{"compound": "FrLi2As", "system": "(010) thin film, about 14 Å thick (on the ordered crystal's own axes), with Ag for the outermost Li", "method": "HSEsol", "theoretical lowest direct band-gap energy E_dir [eV]": 0.986}
{"compound": "Sr2PdZn3Ga4", "space_group": "C222", "system": "point defect Sn_{Zn} (5-fold site), 1 in 9", "method": "AM05", "remark": "doubtful: it includes the strain energy of another functional's geometry", "substitutional energy [eV]": -0.08}
{"compound": "Tl2CO3", "space_group": "C2/m", "system": "neutral Tl vacancy (4-fold site), 36-atom cell, from the pure elements", "method": "HSE06", "remark": "doubtful: it includes the strain energy of another functional's geometry", "formation energy E_f [eV]": 2.49}
{"compound": "Sr3CuSn3", "space_group": "P-1", "system": "point defect Ca_{Sr} (14-fold site), 1 in 12", "method": "HSE06", "near-Fermi-level density of states (DOS, window half-width ≈ 0.4 eV) [states/eV per atom]": 0.258}
{"compound": "SrAl2As2", "space_group": "P63/mmc", "system": "(11-20) slab, 4.0 Å film", "method": "PBEsol", "theoretical band gap [eV]": 0.61}
{"compound": "HfZrCSi", "space_group": "P4/mmm", "method": "HSE06", "remark": "doubtful: it includes the strain energy of another functional's geometry", "formation energy per atom [eV atom⁻¹]": -0.46}
{"compound": "TiAl2", "space_group": "P2/m", "measured": "TiAl2 (Cmmm): volume = 16.09 Å³/atom (diffraction)", "method": "MACE-MPA-0 (machine-learned potential)", "V/N [Å^3/atom]": 15.8}
{"compound": "V2ReMoS8", "space_group": "Pmm2", "system": "neutral H interstitial, 24-atom cell", "method": "r²SCAN+rVV10", "maximum host-atom displacement [Å]": 0.164}